First-principles data

Within PET-OMat-S (machine-learned potential), V3WO8 in Cmmm is found to have a lowest q = 0 optical phonon frequency ν_opt (minus sign if imaginary) of -663.2 1/cm.

Within PBEsol, PtK2F4 in Fmmm, orthorhombic is found to have a calculated density of 4.665 g/cc, a mean NN distance of 2.230 Å, an a of 6.295 Å, a length of lattice vector b of 6.340 Å, a cell length c of 12.46 Å and a Pt-site bond length averaged over the 6 nearest neighbours of 2.164 Å.

wurtzite GaP in P63mc (+2% biaxial strain in the (0001) plane) was studied in GW (G₀W₀@PBE), where its calculated minimum direct energy gap equals 1.520 eV. Experimentally, GaP (wurtzite, P63mc) has a band gap of 2.13 eV (nanostructure, 4 K).

Within PBEsol, ordered PbHf0.5Ti0.5O3 in I4mm, tetragonal (remark: without LO-TO splitting) is found to have a top zone-centre optical mode of 813 1/cm.

ordered Zr0.25Ti0.75Si0.75Ge0.25 in Pm, monoclinic was studied in r2SCAN+SOC (remark: doubtful: it includes the strain energy of another functional's geometry), where its enthalpy of formation equals -0.77 eV per atom.

MgGeSSe in R3m, rhombohedral was studied in GW (G₀W₀@PBE), where its calculated electronic band gap equals 1.30 eV.

Within PBE+SOC, LiY2Zn8In in Pmmm is found to have a density of states within about 0.4 eV of the Fermi energy of 0.473 states/eV per atom.

Within MACE-MPA-0 (machine-learned potential), PbSnBa2O6 in P4/mmm, tetragonal is found to have a lowest q = 0 optical phonon frequency ν_opt (minus sign if imaginary) of 69.21 1/cm.

Within PBEsol, TiSr3O5 in I4/mcm, tetragonal is found to have a CBM effective mass of 1.26 m0.

Within SCAN, TaHgO3 in Pm-3m, cubic is found to have a density of states within about 0.2 eV of the Fermi energy of 0.300 states/eV per atom.

Within PBE, Al4CuPt in P4/mmm, tetragonal (4 GPa) is found to have a ΔV/V_0 of -3.487 %.

Within HSE06, CaSc2Si2 in P4mm is found to have a calculated minimum direct energy gap of 0.993 eV.

ScLi5N2Te in P4/mmm, tetragonal was studied in PET-OMat-S (machine-learned potential), where its enthalpy of formation equals -0.74 eV per atom.

Cd2HgZnTe4 in P3m1 was studied in Stillinger-Weber (force field), where its atomic volume equals 32.4 Å³ per atom.

Within GLLB-SC, ordered MoSe0.5S1.5 in P3m1, trigonal (biaxial ε_∥ = +1.6%, (0001) plane) is found to have a hole effective mass (harmonic mean over directions) of 0.824 m0.

An atomically thin sheet of Ti3S5Se (fixed Hf3S5Se cell) was studied in PBEsol, where its mean NN distance equals 2.432 Å, its geometric thickness (center to center of the outermost atoms) equals 2.785 Å and its Ti-site bond length averaged over the 6 nearest neighbours equals 2.479 Å.

Within r²SCAN, In2TeS in Fmmm (-1% biaxial strain in the (100) plane) is found to have a longest S–neighbour distance in the first coordination sphere of 2.505 Å and a strain perpendicular to the (100) plane of 0.416 %.

Within PBEsol, ZnGaInO4 in R3m, rhombohedral (-1.5% uniaxial strain parallel to [0001]) is found to have a CBM effective mass of 0.19 m0. When unstrained ZnGaInO4 (amorphous) is measured, the electron mass is 0.34 m_e.

Within r²SCAN, BeO in P42/mnm (+2% biaxial strain in the (001) plane, other dimensions held) is found to have a static relative permittivity of 7.2. As measured, unstrained BeO (P63mc) has a static permittivity of 6.7 (at 10 GHz).

Within MACE-MPA-0 (machine-learned potential), PtCoGe2 in P2_1, monoclinic (remark: doubtful: it relaxed to a cell whose proportions differ from the given one's by over 8%) is found to have an incompressibility of 99 GPa.

Ti3SrBa2O9 in Amm2, orthorhombic (biaxial ε_∥ = -2.4%, (001) plane) was studied in rigid-ion Morse (force field) (remark: doubtful), where its atomic volume equals 12.2 Å³ per atom.

CdP4 in P2_1/c, monoclinic was studied in HSE06 (remark: doubtful: the step to a band edge, which was taken from another method's bands, may not hold here), where its calculated minimum direct energy gap equals 1.041 eV. In experiments on it, the band gap is 1.0 eV (monoclinic).

ordered Hg0.125Zn0.875Se0.5S0.5 in Pm, monoclinic (biaxial ε_∥ = -1%, (001) plane) was studied in PBE, where its calculated minimum direct energy gap equals 1.008 eV.

KRuO4 in I41/a (+4.5% biaxial strain in the (110) plane, other dimensions held) was studied in PBE, where its calculated electronic band gap equals 0.00 eV.